DFT results

Within r²SCAN+U, Ba$_7$BiCu$_4$Ir$_4$O$_{24}$ (space group No. 2) is found to have a B$_0$ of 113 GPa.

MgCrB$_4$ (space group No. 71) was studied in DFT (r2SCAN), where its B$_0$ equals 175 GPa.

Nb$_2$S (space group No. 63) was studied in r²SCAN+D4, where its B$_0$ equals 186 GPa.

ThCr2Si2-type BaRu$_2$As$_2$ was studied in DFT (r2SCAN), where its B$_0$ equals 85 GPa.

Within DFT (r2SCAN), MgInI$_3$ (space group No. 63) is found to have a B$_0$ of 16 GPa.

Within DFT (r2SCAN), La$_3$O$_4$ (space group No. 166) is found to have a B$_0$ of 123 GPa.

Within r²SCAN+rVV10, Zr$_3$Ni$_3$Sb$_4$ (space group No. 220) is found to have a B$_0$ of 133 GPa.

Within DFT (r2SCAN), Sr$_5$Co$_2$N$_4$ (space group No. 130) is found to have a B$_0$ of 58 GPa.

Ta$_4$Os (space group No. 87) was studied in DFT (r2SCAN), where its B$_0$ equals 242 GPa.

Within DFT (r2SCAN), MgRe2N4 (space group P63/mmc) is found to have a B$_0$ of 207 GPa.

Within DFT (r2SCAN), tetragonal ordered ReGa₀.₅Al₀.₅Si (space group P4mm) is found to have a B$_0$ of 223 GPa.

Rb$_2$NaInBi$_2$ (space group No. 72) was studied in r²SCAN+rVV10, where its B$_0$ equals 18 GPa.

Bi$_2$Sb$_2$Te$_3$ (space group No. 166) was studied in r²SCAN+D4, where its B$_0$ equals 31 GPa.

Li$_2$MgSiS$_4$ (space group No. 31) was studied in DFT (r2SCAN), where its B$_0$ equals 45 GPa.

ScVGa4 (space group I-4m2) was studied in DFT (r2SCAN), where its B$_0$ equals 88 GPa.

Ga$_2$S$_3$ (space group No. 36) was studied in r²SCAN+rVV10, where its B$_0$ equals 38 GPa. In the lab, Ga2S3 (Cc) shows a bulk modulus of 49 GPa (powder, high-pressure X-ray diffraction data of Lai et al.).